First-principles data

r²SCAN+U+rVV10 run on VI3 [P63/mcm] (remark: the magnetic order is undecided) finished: net magnetic moment μ = 0.00 Bohr magnetons per atom [experiment: VI3 (R-3): saturation moment per atom = 0.3 μB (magnetization)]
r²SCAN run on Li5AlSe4 [P-42m] finished: net magnetic moment μ = 0.00 Bohr magnetons per atom
r²SCAN run on Y9Fe4Ni2 [P-1] finished: net magnetic moment μ = 0.00 Bohr magnetons per atom
r²SCAN+rVV10 run on BiOS [P2] finished: net magnetic moment μ = 0.00 Bohr magnetons per atom
r²SCAN+U run on CuNiFeSnO5 [Pmn21] finished: net magnetic moment μ = 0.00 Bohr magnetons per atom
r²SCAN+U run on CuVF4 [Immm] (remark: the magnetic order is undecided) finished: net magnetic moment μ = 0.51 Bohr magnetons per atom
r²SCAN run on Mg3ScAlN4 [Pnnm] finished: net magnetic moment μ = 0.00 Bohr magnetons per atom
r²SCANh run on V2MoO6 [P42/mnm] finished: net magnetic moment μ = 0.00 Bohr magnetons per atom
r²SCAN+rVV10 run on Fr5InTe4 [I222] finished: net magnetic moment μ = 0.00 Bohr magnetons per atom
r²SCAN run on WRe6C3N [P63mc] finished: net magnetic moment μ = 0.00 Bohr magnetons per atom
r²SCAN run on Sc6CdGaC2 [Fm-3m] finished: net magnetic moment μ = 0.00 Bohr magnetons per atom
r²SCAN+rVV10 run on La2WO5(O2) [P212121] finished: net magnetic moment μ = 0.00 Bohr magnetons per atom
r²SCAN run on Zn3Mo2N4 [P3m1] finished: net magnetic moment μ = 0.00 Bohr magnetons per atom
r²SCAN run on TiWC2 [P4/mmm] finished: net magnetic moment μ = 0.00 Bohr magnetons per atom
r²SCAN+U run on Bi2FeO5 [P21] finished: net magnetic moment μ = 0.00 Bohr magnetons per atom
r²SCAN run on RaOs2O6 [P-31m] (remark: the magnetic order is undecided) finished: net magnetic moment μ = 0.00 Bohr magnetons per atom
r²SCAN+rVV10 run on FeIn2Se3S [P63/mmc] finished: net magnetic moment μ = 0.00 Bohr magnetons per atom
r²SCAN run on Mg4HfPd15 [P4/mmm] finished: net magnetic moment μ = 0.00 Bohr magnetons per atom
r²SCAN run on KBaNbMoO6 [I4122] finished: net magnetic moment μ = 0.00 Bohr magnetons per atom
r²SCAN run on Zn2Sc2O5 [P21] finished: net magnetic moment μ = 0.00 Bohr magnetons per atom
r²SCAN run on Mn13Pd7Zn [C2] finished: net magnetic moment μ = 0.00 Bohr magnetons per atom
r²SCAN run on BaZn2S3 [Pmmm] finished: net magnetic moment μ = 0.00 Bohr magnetons per atom
r²SCAN run on Ba3Hf2O7 [I4/mmm] finished: net magnetic moment μ = 0.00 Bohr magnetons per atom
r²SCAN+U run on Ti2Ge2O5 [Pmm2] finished: net magnetic moment μ = 0.00 Bohr magnetons per atom